First-principles data

Experimentally, unstrained CuLaO2 (R-3m) has a volume of 18.10 Å³/atom (diffraction). delafossite CuLaO₂ [R-3m, no. 166] (uniaxial strain ∥ [11-20]: +1%) was studied in LDA, where its average volume per atom equals 17.3 Å^3/atom.
When unstrained AuSn (B8_1, P63/mmc) is measured, the band gap is 0 eV (a metal, no gap). delta-AuSn (uniaxial strain ∥ [11-20]: -0.5%) was studied in LAK, where its computed electronic band gap equals 0.00 eV.
SbSe2S3F [P1] (on the lattice of AsSe2S3F) was studied in BEEF-vdW (remark: doubtful: it relaxed to a cell whose proportions differ from the given one's by over 8%), where its computed electronic band gap equals 0.85 eV.
tetragonal NaP₂RbZn₂ [P4mm, no. 99] was studied in r²SCAN+D4 (remark: without LO-TO splitting), where its highest Γ-point phonon frequency equals 301 cm⁻¹.
Within PET-OMat-S (machine-learned potential), KYSeS [C2/m] is found to have a transverse acoustic velocity v_T in polycrystalline form of 2.472 km/s and a Debye temperature from elastic wave velocities of 268.8 K.
In experiments on InGaZnO4 (R-3m), the band gap is 3.5 eV (single crystal). Within GW (G₀W₀@r²SCAN), rhombohedral InGaZnO₄ (indium gallium zinc oxide) [R3m, no. 160] is found to have a computed direct band gap of 3.090 eV.
Within r2SCAN, rhombohedral Al₅PSb₄ [R3m, no. 160] is found to have a computed electronic band gap of 0.65 eV.
trigonal Cd₂S₂TeZn [P3m1, no. 156] was studied in Stillinger-Weber (force field), where its average volume per atom equals 25.7 Å^3/atom.
HfCu2Al [P63/mmc] was studied in r2SCAN, where its E_form equals -0.36 eV per atom.
tetragonal Ag₂CuFe [P4/mmm, no. 123] was studied in r²SCAN+rVV10, where its E_form equals 0.27 eV per atom.
Within PET-OMAD-S (machine-learned potential), cubic CaIn₃ [Fm-3m, no. 225] is found to have an average volume per atom of 26.0 Å^3/atom.
Within r2SCAN, Cs2Cd2SSe2 [C2/m] (+1% biaxial strain in the (100) plane) is found to have a strain energy per atom of 0.774 meV/atom and a mean in-plane normal stress in the tension-positive convention of 0.369 GPa.